DFT results

HSE predicts that ZnK3F6 [#2] (-3% biaxial strain in the (001) plane) (remark: doubtful: a missing or small moment may come from starting with too little spin, or none) has a density of states within about 0.2 eV of the Fermi level of 0.535 states/eV per atom. HSE gives AlW2Ta2 [#139] (on the lattice of Ta2W2Cu) a density of states within about 0.2 eV of the Fermi level of 0.662 states/eV per atom. DFT-LDA predicts that Pb3GeO [#74] (remark: doubtful) has a density of states within about 0.2 eV of the Fermi level of 0.259 states/eV per atom. r2SCAN+rVV10 predicts that Ca2Si3 [C2/m] (remark: doubtful) has a density of states within about 0.2 eV of the Fermi level of 0.355 states/eV per atom. DFT-LDA predicts that InGa2AlN2As2 [Pm] (at 2 GPa) has a density of states within about 0.2 eV of the Fermi level of 0.169 states/eV per atom. MS1 predicts that SrBa3 [#65] has a density of states within about 0.2 eV of the Fermi level of 1.252 states/eV per atom. GGA-PBEsol predicts that Cu [#225] (-1% uniaxial strain along [001]) has a density of states within about 0.2 eV of the Fermi level of 0.298 states/eV per atom, a mean Fermi velocity of 10.87 10⁵ m/s, a Drude plasma energy (mean over directions) of 9.096 eV, a Drude plasma energy (in the basal plane) of 9.097 eV, a Drude plasma energy (along c) of 9.095 eV and a resistivity times mean free path, ρλ (mean over directions) of 6.496 10⁻¹⁶ Ω m². In the lab, unstrained Cu (Fm-3m) shows a plasma energy of 8.8 eV (by fitting optical data) and a plasma energy of 9.3 eV (optical constants). GGA-PBEsol gives Cu3Pt [#65] a density of states within about 0.2 eV of the Fermi level of 0.342 states/eV per atom, a mean Fermi velocity of 6.837 10⁵ m/s, a shear modulus (Hill average) of 68.24 GPa, a Young's modulus (Hill average) of 183.5 GPa, a Poisson's ratio (Hill average) of 0.344 and a longitudinal speed of sound in a polycrystal of 4.726 km/s. DFT-LDA gives MgMn2Au3 [P4/mmm] (remark: not the ground state) a density of states within about 0.2 eV of the Fermi level of 0.606 states/eV per atom, a spin polarisation near the Fermi level of -49.42 % and a largest spin moment on one atom of 3.765 μB. r²SCAN gives B2 VRu [Pm-3m] (-1% biaxial strain in the (111) plane) a density of states within about 0.2 eV of the Fermi level of 1.504 states/eV per atom, a mean Fermi velocity of 3.204 10⁵ m/s, an energy relative to the unstrained cell of 3.361 meV/atom and a mean in-plane stress, positive in tension of -4.180 GPa. DFT-LDA gives TiPd [P21/m] a density of states within about 0.2 eV of the Fermi level of 1.077 states/eV per atom and a mean Fermi velocity of 2.966 10⁵ m/s. PBEsol+SOC gives CuAl2-type In2Cu [#140] a density of states within about 0.2 eV of the Fermi level of 0.373 states/eV per atom. optB86b-vdW predicts that ReMo2SSe5 [#8] (-2.4% biaxial strain in the (001) plane) has a density of states within about 0.2 eV of the Fermi level of 0.420 states/eV per atom. TPSS predicts that PtCaSiN [#129] has a density of states within about 0.2 eV of the Fermi level of 0.191 states/eV per atom. LAK predicts that Al3PdSr [#107] has a density of states within about 0.2 eV of the Fermi level of 0.406 states/eV per atom. mBEEF predicts that A15 IrMo3 has a density of states within about 0.2 eV of the Fermi level of 1.022 states/eV per atom.